formula & space group & case & functional & remark & result & experiment \\
\hline
Co-Ir compound CoIr$_{7}$ & Fm$\bar{3}$m, cubic & - & GGA-PBEsol & - & D(E) averaged from about 0.2 eV below to about 0.2 eV above E$_{F}$ 1.194 states/eV per atom; spin polarisation in the vicinity of the Fermi level 16.45 %; Voigt–Reuss–Hill shear modulus 215.0 GPa; VRH Young's modulus 526.7 GPa; C$_{11}$ 544.2 GPa; C$_{12}$ 206.9 GPa & - \\
La-Pd-Ga compound LaPdGa & C2/m, monoclinic & - & HSE & - & D(E) averaged from about 0.2 eV below to about 0.2 eV above E$_{F}$ 0.509 states/eV per atom & - \\
Zr-Ir-Ag-In compound ZrIrAgIn & F$\bar{4}$3m, cubic & - & r²SCAN & - & D(E) averaged from about 0.2 eV below to about 0.2 eV above E$_{F}$ 0.684 states/eV per atom; avg. Fermi velocity v$_{F}$ 3.954 10⁵ m/s & - \\
Mg$_{2}$GeSi & Amm2, orthorhombic & - & LDA & - & D(E) averaged from about 0.2 eV below to about 0.2 eV above E$_{F}$ 0.328 states/eV per atom & - \\
purple plague (AuAl2) & Fm-3m & - & SCAN & - & D(E) averaged from about 0.2 eV below to about 0.2 eV above E$_{F}$ 0.290 states/eV per atom; avg. Fermi velocity v$_{F}$ 11.40 10⁵ m/s & - \\
C15 Laves phase TaV$_{2}$ & - & -3% uniaxial deformation along [110], cell otherwise fixed & HSE & - & D(E) averaged from about 0.2 eV below to about 0.2 eV above E$_{F}$ 1.029 states/eV per atom; strain energy E$_{s}$ 9.212 meV/atom; uniaxial normal stress (compression negative) -7.718 GPa & - \\
ruthenium boride (RuB) & Immm, orthorhombic & - & GGA-PBEsol & - & D(E) averaged from about 0.2 eV below to about 0.2 eV above E$_{F}$ 0.295 states/eV per atom; avg. Fermi velocity v$_{F}$ 6.385 10⁵ m/s; Drude plasma energy ħω_p averaged over directions 5.816 eV; mean ρ$_{0}$ × λ over crystal directions 9.988 10⁻¹⁶ Ω m²; E − E(P$\bar{6}$m2) 20.01 meV/atom & - \\
MnPdCuGe2 & I-4m2 & - & WC & - & D(E) averaged from about 0.2 eV below to about 0.2 eV above E$_{F}$ 0.367 states/eV per atom; spin polarisation in the vicinity of the Fermi level -1.63 %; max. atomic spin moment m$_{s}$ 3.905 μB & - \\
Pd-Pb compound Pd$_{7}$Pb & I4/mmm, tetragonal & - & HSE & - & D(E) averaged from about 0.2 eV below to about 0.2 eV above E$_{F}$ 0.667 states/eV per atom & - \\
Ca-Y-Pt-Cd compound CaY$_{3}$Pt$_{4}$Cd$_{2}$ & C2, monoclinic & - & r²SCAN+SOC & - & D(E) averaged from about 0.2 eV below to about 0.2 eV above E$_{F}$ 0.522 states/eV per atom & - \\
Ba-Sr-Ca-Li compound BaSrCa$_{2}$Li & P4/mmm, tetragonal & in the BaSrCa$_{2}$Cu lattice & HSE12 & - & D(E) averaged from about 0.2 eV below to about 0.2 eV above E$_{F}$ 0.958 states/eV per atom & - \\
Ba-Au-In compound Ba$_{2}$AuIn$_{3}$ & Cm, monoclinic & at 8 GPa & optB88-vdW & - & D(E) averaged from about 0.2 eV below to about 0.2 eV above E$_{F}$ 0.677 states/eV per atom & - \\
Mg-Sc-Cd compound MgSc$_{2}$Cd & Fm$\bar{3}$m, cubic & - & MS-PBEl & - & D(E) averaged from about 0.2 eV below to about 0.2 eV above E$_{F}$ 0.981 states/eV per atom; avg. Fermi velocity v$_{F}$ 2.546 10⁵ m/s & - \\
ZnSiAs$_{2}$ & R3m, rhombohedral & at 3 GPa & SCAN & - & D(E) averaged from about 0.2 eV below to about 0.2 eV above E$_{F}$ 0.109 states/eV per atom & - \\
SrCuGe$_{2}$Si & I4mm, tetragonal & - & r²SCAN & - & D(E) averaged from about 0.2 eV below to about 0.2 eV above E$_{F}$ 0.185 states/eV per atom; Drude plasma energy ħω_p averaged over directions 5.316 eV; in-plane Drude plasma frequency 6.322 eV; Drude plasma energy ħω_p along the c axis 2.201 eV; mean ρ$_{0}$ × λ over crystal directions 20.71 10⁻¹⁶ Ω m²; ρλ perpendicular to the c-axis 15.14 10⁻¹⁶ Ω m² & - \\
platinum germanide (Pt$_{2}$Ge) & P6$_{3}$/mmc, hexagonal & - & HSE & - & D(E) averaged from about 0.2 eV below to about 0.2 eV above E$_{F}$ 0.359 states/eV per atom & - \\
Mo-Pd-Al compound MoPd$_{6}$Al & P4/mmm, tetragonal & - & r²SCAN+rVV10 & - & D(E) averaged from about 0.2 eV below to about 0.2 eV above E$_{F}$ 0.476 states/eV per atom; spin polarisation in the vicinity of the Fermi level 55.12 %; max. atomic spin moment m$_{s}$ 1.028 μB & - \\
Ti-Ru-Co-Ga compound TiRuCoGa & F$\bar{4}$3m, cubic & - & GGA-PBEsol & - & D(E) averaged from about 0.2 eV below to about 0.2 eV above E$_{F}$ 0.139 states/eV per atom & - \\
palladium platinum antimonide (PdPt$_{2}$Sb$_{2}$) & R$\bar{3}$m, rhombohedral & - & GGA-PBEsol & - & D(E) averaged from about 0.2 eV below to about 0.2 eV above E$_{F}$ 0.366 states/eV per atom; Voigt–Reuss–Hill shear modulus 35.18 GPa; VRH Young's modulus 97.61 GPa; C$_{11}$ 181.4 GPa; C$_{12}$ 137.3 GPa; C$_{13}$ 109.5 GPa & - \\
Ti-Cu compound Ti$_{3}$Cu$_{4}$ & I4/mmm, tetragonal & +1% biaxial strain parallel to (001) & HSE & - & D(E) averaged from about 0.2 eV below to about 0.2 eV above E$_{F}$ 0.307 states/eV per atom; spin polarisation in the vicinity of the Fermi level -5.32 %; max. atomic spin moment m$_{s}$ 0.559 μB; strain energy E$_{s}$ 1.967 meV/atom; direction-averaged in-plane stress σ$_{ip}$ (positive for tension) 2.061 GPa & unstrained Ti3Cu4 (I4/mmm): ordered moment 0.17 μB (single crystal, for Ti, 5 K, single-crystal neutron diffraction) \\
yttrium lutetium aluminum oxide (Y$_{2}$LuAlO) & P4/mmm, tetragonal & at 10 GPa & r²SCAN & - & D(E) averaged from about 0.2 eV below to about 0.2 eV above E$_{F}$ 0.512 states/eV per atom & - \\
CuAl2-type CuIn2 & I4/mcm & - & TM & - & D(E) averaged from about 0.2 eV below to about 0.2 eV above E$_{F}$ 0.347 states/eV per atom & - \\
L12 CrPt$_{3}$ & Pm$\bar{3}$m, cubic & - & GGA-PBEsol & - & D(E) averaged from about 0.2 eV below to about 0.2 eV above E$_{F}$ 1.181 states/eV per atom; spin polarisation in the vicinity of the Fermi level 58.36 %; max. atomic spin moment m$_{s}$ 2.686 μB & ordered moment 2.88 μB (for Cr, polarized neutron diffraction) \\
In$_{4}$NP$_{3}$ & R3m, rhombohedral & under biaxial strain of +3% in the (0001) plane, other dimensions fixed & HSEsol & doubtful: the average over energy may be far from the value at the Fermi level itself, and can even change the other way & D(E) averaged from about 0.2 eV below to about 0.2 eV above E$_{F}$ 0.033 states/eV per atom & - \\
RhPt2Sn & P4/mmm & - & optB88-vdW & - & D(E) averaged from about 0.2 eV below to about 0.2 eV above E$_{F}$ 0.721 states/eV per atom; avg. Fermi velocity v$_{F}$ 2.778 10⁵ m/s & - \\
titanium copper indium carbide (Ti$_{4}$CuInC$_{2}$) & P$\bar{6}$m2, hexagonal & - & SCAN & - & D(E) averaged from about 0.2 eV below to about 0.2 eV above E$_{F}$ 0.720 states/eV per atom & - \\
Nb$_{2}$W$_{2}$CN & I$\bar{4}$m2, tetragonal & - & LDA & - & D(E) averaged from about 0.2 eV below to about 0.2 eV above E$_{F}$ 0.403 states/eV per atom & - \\
Nb-Rh-Al compound NbRhAl$_{2}$ & P4/mmm, tetragonal & - & HSE & - & D(E) averaged from about 0.2 eV below to about 0.2 eV above E$_{F}$ 0.275 states/eV per atom; avg. Fermi velocity v$_{F}$ 7.337 10⁵ m/s & - \\
ScPtRhIn & F-43m & - & BEEF-vdW & - & D(E) averaged from about 0.2 eV below to about 0.2 eV above E$_{F}$ 0.766 states/eV per atom; avg. Fermi velocity v$_{F}$ 4.500 10⁵ m/s & - \\
strontium scandium aluminum oxide (Sr$_{2}$ScAlO$_{6}$) & Fm$\bar{3}$m, cubic & - & HSE & - & D(E) averaged from about 0.2 eV below to about 0.2 eV above E$_{F}$ 0.419 states/eV per atom & - \\
hafnium sulfide (HfS) & F$\bar{4}$3m, cubic & - & GGA-PBEsol & - & D(E) averaged from about 0.2 eV below to about 0.2 eV above E$_{F}$ 1.179 states/eV per atom; avg. Fermi velocity v$_{F}$ 3.263 10⁵ m/s; E − E(P$\bar{6}$m2) 854.4 meV/atom & - \\
Cs2AuPbF6 & Fm-3m & - & LDA+U & - & D(E) averaged from about 0.2 eV below to about 0.2 eV above E$_{F}$ 0.177 states/eV per atom & - \\